Co2GePSr (100) (space group I4mm, #107), 7.5 Å slab | HSE06 (remark: doubtful: it includes the strain energy of another functional's geometry) | surface energy: 1.41 J/m²
WMoS2Se2 (space group C2/m), sheet, 1 layer | HSE06+D3 | calculated bandgap: 2.21 eV; vs measured: WMoS2Se2 (alloy, P63/mmc): optical gap 1.74 eV (nanostructure, UV-Vis absorbance)
Co2Si3 (0001) (space group P-3m1, #164), 9.3 Å slab | HLE17 | calculated bandgap: 0.00 eV
CN2Nb2Ti (110) (space group I4/mmm, #139), 6.5 Å slab | rev-vdW-DF2 | electron work function: 3.46 eV
beta-lithium hexafluorovanadate(III), neutral vanadium on the Li site (site 5 of 5), 60-atom simulation cell | r2SCAN | mean radial displacement of the defect's first coordination shell (positive outward): 0.007 angstrom | largest atomic shift in the host crystal: 0.239 angstrom
P3W2 (100) (space group C2/m, #12), 10.4 Å slab | vdW-DF | near-Fermi-level density of states (DOS, window half-width ≈ 0.2 eV): 0.441 states/eV per atom
AlC3Hf4 (space group P63/mmc, #194) | r2SCAN | cell parameter a: 3.287 angstrom | lattice constant c: 24.91 angstrom
CuAu-ordered CuInS2 (space group P-4m2) | M06-HF | calculated largest energy gap near the Fermi level: 6.703 eV | calculated occupied-unoccupied gap: 6.703 eV; vs measured: CuInS2 (I-42d): band gap 1.5 eV (optical absorption and thermoreflectance)
Y3GaS6 (space group Cmc21) | r2SCAN | cell volume per atom: 22.9 Å³ per atom
AlCsH2 (space group Cmcm, #63) | SCAN+rVV10 | calculated largest energy gap near the Fermi level: 0.997 eV | calculated occupied-unoccupied gap: 0.997 eV
AuRu2Sc3 (space group P4/mmm, #123), neutral C in an interstitial position, 24-atom simulation cell | HSE06 | near-Fermi-level density of states (DOS, window half-width ≈ 0.4 eV): 0.311 states/eV per atom
CV2 (space group P-3m1, #164), Au-on-vanadium substitution, 1-in-18 replacement | PBEsol | energy of substitution: 2.86 eV